First-principles data

compound & space group & case & experiment & method & remark & result \\
\hline
Ba₈MgMn₃O₁₂ & Pm & - & - & r2SCAN+U & - & bulk modulus K 78 GPa \\
Rb₂CaSnO₄ & I-4 & - & - & r2SCAN+rVV10 & - & atomic volume 19.9 Å3/atom \\
PbCu₁₆Zn₈Ge₇S₃₂ & P-4 & - & - & r2SCANh & - & atomic volume 18.8 Å3/atom \\
CsCa3O & P4/nmm & - & - & r2SCAN meta-GGA & - & bulk modulus K 7 GPa \\
ZrP₂ (zirconium diphosphide) & C2/m & (20-1) slab & - & r2SCAN meta-GGA & - & E_vac − E_F 4.16 eV \\
AgAl₃As₂Te₂ & P-4m2 & - & - & r2SCAN+rVV10 & - & atomic volume 26.3 Å3/atom \\
Zn₃As₂O₆ (zinc orthoarsenite) & Pbam & - & volume = 15.58 Å³/atom (diffraction) & r2SCAN meta-GGA & - & atomic volume 15.7 Å3/atom \\
Ta₄Re & I4/m & - & - & r2SCAN meta-GGA & - & ρ 17.51 g/cm^3; E_compound − E_competing phases 10 meV per atom; atomization energy per atom 8.11 eV atom⁻¹; Fermi-level density of states 0.76 per eV per atom \\
PbGe₁₂Si₁₁O₄₆(O₂) & P1 & - & - & r2SCAN meta-GGA & - & atomic volume 13.5 Å3/atom \\
Ac₄Mg₇Ge₆ & C2/m & - & - & r2SCAN meta-GGA & - & heat of formation -0.61 eV atom⁻¹ \\
Ce₂Ho₃Pa₃O₁₆ & Im-3m & ion: H, by: interstitial, directions: 3 & - & HSE06 (on a learned potential's structures, which DFT didn't relax again where its forces were small, with any size correction from that potential's own relaxations, and in HSE06's lattice) & - & E_m (H_i, 3D, HSE06) 0.16 eV \\
Na₆Mg₃Si₄Se₁₂ & P2 & (010) slab & - & r2SCAN+rVV10 & - & surface formation energy 0.44 J m⁻² \\
rock-salt GaN & Fm-3m & - & - & DFT-LDA & - & ionisation energy of a hydrogen-like donor 1.4 meV; a_B* of a hydrogen-like donor 98.7 Å; static relative permittivity ε_r screening a point charge 52.3 \\
Li₂Mo₃F₂₀ & P-3 & - & - & r2SCAN+U+rVV10 & - & heat of formation -2.62 eV atom⁻¹ \\
Sr3Ca3CuNi4O15 & P1 & element: Ni & - & PBEsol+U+V (U and V by linear response) & - & highest PBEsol+U+V on-site magnetic moment 1.07 Bohr magnetons \\
Sr₃TiGe₂O₉ & P-3m1 & - & - & HSE06 hybrid DFT & - & heat of formation -2.62 eV atom⁻¹ \\
Ti₅TcO₁₂ & P-42₁m & - & - & r2SCAN meta-GGA & - & atomic volume 10.5 Å3/atom \\
orthorhombic perovskite cadmium hafnate & - & (014) slab & - & r2SCAN meta-GGA & - & surface formation energy 1.39 J m⁻² \\
Li₂NiZnSb₂ & Pna2₁ & - & - & r2SCAN meta-GGA & - & net magnetic moment μ 0.00 μ_B/atom \\
γ-Ag₉In₄ & - & - & - & r2SCAN meta-GGA & - & bulk modulus K 89 GPa \\
LiNiCuSi & F-43m & (111) slab, without spin polarization & - & r2SCAN meta-GGA & - & surface formation energy 1.21 J m⁻² \\
LiNiSn & P2₁/m & - & - & r2SCAN meta-GGA & - & ρ 6.73 g/cm^3; E_compound − E_competing phases 32 meV per atom; atomization energy per atom 3.45 eV atom⁻¹; Fermi-level density of states 0.33 per eV per atom \\
Hf₃Sn₂O₈ & Pc & - & - & r2SCAN meta-GGA & - & heat of formation -3.03 eV atom⁻¹ \\
AuGa₈Br₈Cl₇ & P1 & - & - & rev-vdW-DF2 & - & heat of formation -0.83 eV atom⁻¹ \\
IrBe & P-6m2 & - & - & r2SCAN meta-GGA & - & bulk modulus K 254 GPa \\
CaSiN₂ (calcium silicon nitride) & I-42d & - & - & r2SCAN meta-GGA & - & heat of formation -1.43 eV atom⁻¹ \\
LuNiIn₂ & Cmcm & (170) slab, without spin polarization & - & r2SCAN meta-GGA & - & E_vac − E_F 3.65 eV \\
B2 ruthenium monoaluminide & - & - & band gap = 0 eV (metallic, no gap) & r2SCAN+rVV10 & - & calculated energy gap 0.00 eV \\
Zn₃BeO₄ & Pmn2₁ & - & - & HSE06 hybrid DFT & - & calculated energy gap 3.49 eV \\
TiV₂ZnC₂ & P6₃/mmc & He in an interstitial position & - & r2SCAN meta-GGA & - & binding energy (BE) of one additional He atom -1.78 eV; lattice volume expansion due to a single helium interstitial 6.4 Å³; change in total magnetization of the cell upon insertion of one He atom 0.00 Bohr magnetons \\
Sc₃RhS₆ & R3 & - & - & G0W0 with the Bethe-Salpeter equation (from r2SCAN) & estimated for the indirect exciton, with the direct one at 1.79 eV & calculated G0W0+BSE optical gap 1.73 eV \\
Nd₂₈C₂O₄₁ & P-3 & - & - & r2SCAN meta-GGA & - & heat of formation -3.45 eV atom⁻¹ \\